{"compound": "AlSc2N3", "space_group": "Immm, #71", "method": "PBE", "remark": "without LO-TO splitting", "top optical phonon [cm⁻¹]": 610}
{"compound": "TlAg2Li", "space_group": "I4/mmm, #139", "method": "SevenNet-l3i5 (machine-learned potential)", "remark": "without LO-TO splitting", "top optical phonon [cm⁻¹]": 257}
{"compound": "HfSiSe", "space_group": "P4/nmm, #129", "system": "(001)-plane biaxial strain: +1%", "method": "PBEsol", "remark": "without LO-TO splitting", "top optical phonon [cm⁻¹]": 336}
{"compound": "Ba2CsPI2", "space_group": "P-6m2, #187", "method": "SevenNet-l3i5 (machine-learned potential)", "remark": "without LO-TO splitting", "top optical phonon [cm⁻¹]": 190}
{"compound": "Bi3Sb", "space_group": "R3m, #160", "method": "PBEsol+D3(BJ)", "remark": "without LO-TO splitting", "top optical phonon [cm⁻¹]": 133}
{"compound": "zincblende GaP", "space_group": "F-43m, #216", "measured": "highest zone-centre phonon 366 cm⁻¹ (300 K, infrared reflectivity)", "method": "PBE", "remark": "without LO-TO splitting", "top optical phonon [cm⁻¹]": 343}
{"compound": "ZnCdMg2O4", "space_group": "P3m1, #156", "system": "(11-20)-plane biaxial strain: +1%", "method": "PBEsol", "remark": "without LO-TO splitting", "top optical phonon [cm⁻¹]": 609}
{"compound": "TiHfN2", "space_group": "Pmmn, #59", "system": "(001)-plane biaxial strain: -2%", "method": "PBE", "remark": "without LO-TO splitting", "top optical phonon [cm⁻¹]": 589}